CeNiGa₆ (001) surface [P4/mmm] | DFT (r2SCAN) | surface energy per unit area 1.2 J/m^2
NbNiAl (213) surface [Amm2] | DFT (r2SCAN) | surface energy per unit area 2.4 J/m^2
monoclinic SF₆ | r2SCAN+rVV10 | total magnetic moment per atom 0.0 Bohr magnetons per atom
Ni3P [I-4] | the RPA on the bulk modulus (on r2SCAN's orbitals) | bulk modulus in the random-phase approximation 203 GPa [lab value: bulk modulus 195 GPa (schreibersite, 298 K, isothermal, 3rd-order Birch-Murnaghan fit, powder and single-crystal data combined, synchrotron XRD compression)]
zinc-blende CdS [F-43m] | hybrid DFT (HSE06) | calculated direct gap E_g^dir 2.10 eV | theoretical density 4.70 g/cc | signed distance to the hull of all other phases (positive above) -429 meV/atom [lab value: band gap 2.42 eV (sphalerite, 298 K), density 4.82 g/cm³ (cubic)]
MnCoAl₂ [P4/mmm] | PBEsol+DMFT at 600 K with a fixed double counting | share of the density of states projected onto magnetic ions at the poorer gap edge in dynamical mean-field theory (0 if there is no gap or a wide band sets it) 0.00 %
LiCu₂PS₄ [I-42m] | DFT (r2SCAN) | G 29 GPa | E-modulus 77 GPa
RbLiO [Pnma] | hybrid DFT (HSE06) | calculated band-gap energy 3.9 eV
MnZrO3 [R-3] | derived from the RPA on the spins' coupling (on r2SCAN+U's orbitals) | E_FM − E_AFM for the lowest antiparallel configuration (RPA) 10 meV per magnetic atom
Sr₃AsP₂ [P-62m] | the RPA on formation and cohesion (on r2SCAN's orbitals) | RPA cohesive energy 3.56 eV/atom
Cs₂TlYBr₆ (111) surface [Fm-3m] | r2SCAN+rVV10 | surface energy per unit area 0.1 J/m^2
RhSi [Pnma] | DFT (r2SCAN) | volume 14 Å³/atom [lab value: RhSi (P21/c): volume 13.04 Å³/atom (diffraction)]
A15 V₃Ir (100) surface [Pm-3n] | DFT (r2SCAN) | surface energy per unit area 3.2 J/m^2
klockmannite CuSe [P6₃/mmc] | DFT (r2SCAN) | total magnetic moment per atom 0.0 Bohr magnetons per atom
Cu₃Ga [P6₃/mmc] | DFT (r2SCAN) | compression modulus 150 GPa
Na₃LaO₃ [Pm-3m] | the RPA on the volume (on PBEsol's orbitals) | RPA equilibrium volume 16.60 Å³/atom